{"formula": "PtBi2", "sg": "P31m", "case": "-4.5% biaxial strain in the (0001) plane", "xc": "PET-OMat-S (machine-learned potential)", "volume [A^3/atom]": 26.6, "experimental value": "unstrained PtBi2 (Pa-3): volume = 25.09 Å³/atom (diffraction)"}